Calculated properties

MnCo<sub>2</sub>CuN (manganese cobalt copper nitride) [P2/m]
functional: PBEsol+DMFT
largest long-lived d-shell local moment in the paramagnetic state: 2.859 μB
maximum equal-time d-shell moment: 3.189 μB

TeO3 [R-3c], Ti substituting for Te, 1 in 8
functional: TASK
theoretical largest gap near E<sub>F</sub>: 2.329 eV
theoretical energy separation between the highest filled and lowest empty states: 0.000 eV
measured: undoped TeO3 (R-3c): optical gap 3.1 eV (at an unstated temperature, by diffuse reflectance)

monoclinic Pb<sub>2</sub>CoTeO<sub>6</sub> [C2/m]
functional: DFT-PBEsol
maximum atom-resolved spin moment: 2.478 μB
measured: Pb2CoTeO6 (P21/c): ordered moment 2.43 μB (for Co, at 5 K, by neutron diffraction, on a powder)

Ta2WMoC4 [P3m1], Hf substituting for Ta (site 1 of 2), 1 in 8
functional: DFT-PBEsol
D(E) averaged from about 0.4 eV below to about 0.4 eV above E<sub>F</sub>: 0.498 states/eV per atom

Nb10Mo [C2/m], (001) surface, 12.3 Å film
functional: r2SCAN+SOC
electron work function: 3.78 eV

Nb<sub>4</sub>NiInC<sub>2</sub> (niobium nickel indium carbide) [P-6m2]
functional: BLYP
remark: doubtful: it includes the strain energy of another functional's geometry
formation energy: -0.38 eV per atom

Ag3CuIn [Pnma]
functional: PET-OMAD-S (machine-learned potential)
lowest optical-branch frequency at the BZ center (negative for an imaginary mode): 29.20 1/cm

Na<sub>2</sub>ZnSiSe<sub>4</sub> [I-4]
functional: DFT (LDA)
theoretical minimum direct band gap: 2.150 eV